First-principles data

compound; space group; case; theory; remark; result; experiment
AlIn2Sc2N5; R-3m, #166; -; MACE-MPA-0 (machine-learned potential); -; "Voigt–Reuss–Hill shear modulus 111.0 GPa; Hill-averaged Young's modulus 280.7 GPa; elastic constant C11 366.1 GPa; elastic constant C12 143.1 GPa; elastic constant C13 92.20 GPa; elastic constant C33 399.6 GPa"; -
ZnAu; P-6m2, #187; -; rev-vdW-DF2; -; lowest q = 0 optical phonon frequency ν_opt (minus sign if imaginary) 150.8 1/cm; -
β-W; -; +1% uniaxial strain along [110]; r²SCAN; -; "electronic density of states near the Fermi level (within about 0.2 eV) 0.288 states/eV per atom; E(ε) − E(0) 1.635 meV per atom; σ_uniaxial (tensile > 0) 3.210 GPa"; -
AgK2Sb; Cmcm, #63; -2.25% uniaxial strain along [100], other dimensions held; r²SCAN; without LO-TO splitting; top zone-centre optical mode 192 1/cm; -
La2YMgO; P4/mmm, #123; -; GGA-PBEsol; -; "lowest q = 0 optical phonon frequency ν_opt (minus sign if imaginary) 79.57 1/cm; phonon-induced electrical resistivity parallel to the basal plane at 300 K 32.06 uOhm cm; c-axis electron-phonon resistivity at 300 K 34.07 uOhm cm; total EPC strength λ 0.528; conduction-electron mean free path at 300 K 4.125 nm"; -
Sn8Cu2AgIn; I4/mmm, #139; -; r²SCAN; -; average volume per atom 25.1 Å^3/atom; -
SrAs3; C2/m, #12; -; HISS; -; calculated bandgap energy 1.17 eV; -
RhMnBaP2; I-4m2, #119; -; HSE; -; lowest q = 0 optical phonon frequency ν_opt (minus sign if imaginary) 84.43 1/cm; -
LaHgAsO; P4/nmm; -; r²SCAN; -; "cell length a 4.250 Å; lattice constant c 9.236 Å; volumetric mass density 8.569 g/cm^3; nearest-neighbor distance averaged over all atoms 2.609 Å"; -
NiP2O6; C2/m, #12; on the lattice of NiV2O6; r²SCAN; doubtful: it relaxed to a cell whose proportions differ from the given one's by over 8%; lowest q = 0 optical phonon frequency ν_opt (minus sign if imaginary) -256.3 1/cm; -
GaSiO3; P-31m; -; DD-RSH-CAM; -; calculated bandgap energy 7.13 eV; -
Cu2ScLa; P4/mmm, #123; -; PET-OMat-S (machine-learned potential); -; "elastic constant C44 23.46 GPa; polycrystalline Poisson's ratio ν (Hill average) 0.342; aggregate compressional wave velocity V_P 3.904 km s⁻¹; isotropic aggregate V_S 1.913 km s⁻¹; Debye temperature (elastic) 234.1 K"; -
Ag2RuSc3; P4/mmm, #123; -; GGA-PBEsol; -; average volume per atom 18.1 Å^3/atom; -
Cd3Hg2Se5; I-4m2; -1% uniaxial strain along [100]; GGA-PBEsol; -; "E(ε) − E(0) 0.372 meV per atom; σ_uniaxial (tensile > 0) -0.423 GPa"; -
Sn6STe5; P-3m1, #164; at 1 GPa; r²SCAN; -; change in cell volume -2.097 %; -
Sr4Te3S; Pm-3m; -; PET-OMat-S+D3(BJ) (machine-learned potential); -; "Voigt–Reuss–Hill shear modulus 23.98 GPa; Hill-averaged Young's modulus 59.41 GPa; highest zone-center phonon frequency of the computed cell 150.9 1/cm; ΔE_mix vs. Fm-3m SrS and Fm-3m SrTe 70.91 meV per atom; polycrystalline Poisson's ratio ν (Hill average) 0.238; aggregate compressional wave velocity V_P 3.879 km s⁻¹"; -
YLa3S6; P3m1, #156; -; GAM; -; average volume per atom 26.8 Å^3/atom; -
A-La2O3; -; +1.5% uniaxial strain along [1-100]; GGA-PBEsol; -; average volume per atom 16.0 Å^3/atom; unstrained La2O3 (Ia-3): volume = 18.62 Å³/atom (diffraction)
BaAgAs; P-6m2, #187; -; PET-OMAD-S (machine-learned potential); -; average volume per atom 27.1 Å^3/atom; BaAgAs (P63/mmc): volume = 27.32 Å³/atom (diffraction)
Y3SnC; Pm-3m, #221; -; r²SCAN; -; intrinsic resistivity at 300 K 33.1 uOhm cm; -
Ru4RhAl5; P4/m; -; GGA-PBEsol; -; E_form -0.74 eV/atom; -
NaK2As; F-43m, #216; -; PET-OMat-S (machine-learned potential); -; "Voigt–Reuss–Hill shear modulus 4.06 GPa; Hill-averaged Young's modulus 11.27 GPa; elastic constant C11 23.38 GPa; elastic constant C12 12.97 GPa; elastic constant C44 3.44 GPa; polycrystalline Poisson's ratio ν (Hill average) 0.386"; -
ScCdNi4; F-43m; -; HSE; -; lowest q = 0 optical phonon frequency ν_opt (minus sign if imaginary) 132.4 1/cm; -
Sc3As2; R-3m; -; r²SCAN; -; electronic density of states near the Fermi level (within about 0.2 eV) 0.809 states/eV per atom; -
ordered Ga0.5Al0.5P; R3m, #160; -; RPA@r2SCAN; -; ΔE relative to P-4m2 -2.87 meV per atom; -
Au3Na2Cs; P4/mmm, #123; -; GGA-PBEsol; without LO-TO splitting; top zone-centre optical mode 199 1/cm; -
Ag2ZnSiS4; Pc; -1% uniaxial strain along [001]; r²SCAN; -; "E(ε) − E(0) 0.343 meV per atom; σ_uniaxial (tensile > 0) -0.523 GPa"; -
CdAgNaSiTe4; I-4, #82; -; GGA-PBEsol; -; average volume per atom 32.3 Å^3/atom; -
FrCs3Br4; Cmmm; -; GGA-PBEsol; without LO-TO splitting; top zone-centre optical mode 84 1/cm; -
Fe2PdPtNi4B4; Amm2; -; optB88-vdW; -; magnetic moment 0.33 μB/atom; -
cubic TaKO3; -; +3.6% shear strain between [001] and [110]; r²SCAN; -; "average electronic part of the relative permittivity 4.919; directionally averaged long-wavelength refractive index 2.218"; unstrained TaKO3 (Pm-3m): electronic permittivity = 4.3 (single crystal, infrared reflectivity), refractive index = 2.14 (single crystal, long-wavelength electronic limit n_inf, extrapolated)
LiLaSrSSe2; Cmcm, #63; -; PET-OMAD-S (machine-learned potential); -; "Voigt–Reuss–Hill shear modulus 14.94 GPa; Hill-averaged Young's modulus 39.82 GPa; polycrystalline Poisson's ratio ν (Hill average) 0.332; aggregate compressional wave velocity V_P 3.575 km s⁻¹; isotropic aggregate V_S 1.792 km s⁻¹; Debye temperature (elastic) 204.2 K"; -